Computed values

compound, symmetry, system, theory, calculated band gap E_g [eV], experiment
Li₂Ba₂AsBi, P6̄m2, -, HSE06, 1.20, -
Ga₂AlB₂As₅, P1, ordered Cm structure with 42% unlike-atom pairs, HSE06, 1.19, -
Cd₃Zn₈, C2/m, with the lattice vectors of Au₃Zn₈, WC, 0.00, -
Sr₂AuZn, P2₁/m, -, BEEF-vdW, 0.00, -
monoclinic NbTe₂, -, ε_biax = -0.5% in the (100) plane, BLYP, 0.00, "unstrained NbTe2 (C2/m): band gap = 0 eV (a metal, no gap)"
CdZn₂HgS₄, I4̄, -, PBEsol, 0.97, -
NaTiSe₄, P2₁/c, ε_biax = +1% in the (010) plane, DSH, 2.03, -
Ga₄AlBAs₆, P3m1, ε_biax = -1% in the (112̄0) plane, r²SCAN0, 1.48, -
FeIr₄Ni₂Pd, Pm, -, r2SCAN, 0.00, -
Ag₂PbGeO₄, P6̄m2, -, HSE06@PBE, 1.26, -
Cs₂Na₂HfSe₄, C222, -, PBEsol, 2.46, -
SrAs₄O₆Br₂, I4/mmm, -, r2SCAN, 0.00, -